When rock-salt GaN (Fm-3m) is calculated with DFT-PBEsol, the mean electronic relative permittivity is 7.828, the long-wavelength refractive index (mean over directions) is 2.798 and the birefringence (extraordinary less ordinary index) is 0.000. In the lab, GaN (wurtzite, P63mc) shows an electronic permittivity of 5.35 (high-frequency) and a refractive index of 2.4 (at 555 nm, 300 K).
When LaNiInGa (Cmmm) is calculated with vdW-DF, the density of states within about 0.2 eV of the Fermi level is 0.792 states/eV per atom.
When W2SeO9 (P4/mmm) is calculated with DFT-PBE (remark: doubtful: the average over energy may be far from the value at the Fermi level itself, and can even change the other way), the density of states within about 0.4 eV of the Fermi level is 0.320 states/eV per atom.
We ran DFT-PBE on Mg3Zn2S5 (Immm) (-2% uniaxial strain along [010]) and found that its hole mass (harmonic mean over directions) is 0.698 m_e, its energy relative to the unstrained cell is 2.806 meV/atom and its uniaxial stress, positive in tension is -2.629 GPa.
When Ga2TeSe (P3m1) is calculated with PBEsol+D3 (remark: without LO-TO splitting), the highest zone-center phonon is 300 cm-1.
We ran DFT (LDA) on a two-dimensional (2D) nanosheet of GeSe (-1% biaxial strain in its plane) (remark: doubtful) and found that its electron affinity is 3.7 eV.
When Ba2ZrSnO6 (Fm-3m) is calculated with r²SCAN0, the calculated smallest direct gap is 7.266 eV. Experiment gives BaZr0.5Sn0.5O3 (alloy, Pm-3m) a band gap of 4.2 eV (UV-vis diffuse reflectance at room temperature).
We ran DFT-PBEsol on MgHgIn4S8 (F-43m) (+4.5% biaxial strain in the (110) plane) and found that its electron effective mass is 0.07 m_e.
When Mo4SSeTe6 (P3m1) is calculated with rSCAN (remark: doubtful: the gap is so narrow that the bands may be crossed or inverted), the calculated smallest direct gap is 0.065 eV.
We ran DFT-PBE on Al2PAs (P3m1) and found that its static dielectric constant is 11.
We ran GFN1-xTB (tight binding) on HfZr3Se8 (P-3m1) (+1.6% biaxial strain in the (0001) plane) (remark: doubtful: it relaxed to a cell whose proportions differ from the given one's by over 8%) and found that its volume is 25 Å³/atom.
We ran DFT (r2SCAN) on In3AlP4 (R3m) (remark: doubtful: it includes the strain energy of another functional's geometry) and found that its formation energy is -0.4 eV/atom.
When InGaPAs (P3m1) (+3% biaxial strain in the (0001) plane) is calculated with PBE0, the calculated smallest direct gap is 1.034 eV.
When BaCa2Sn3O9 (P4/mmm) is calculated with optB88-vdW, the volume is 14 Å³/atom.
When PbGeSi4 (P3m1) is calculated with DFT-PBE, the volume is 24 Å³/atom.
When Ba3Ti2SnO9 (Cmmm) (+1% biaxial strain in the (001) plane) is calculated with DFT-PBE, the longest distance from O to its first shell of neighbours is 2.130 Å and the strain normal to the (001) plane is -0.693 %.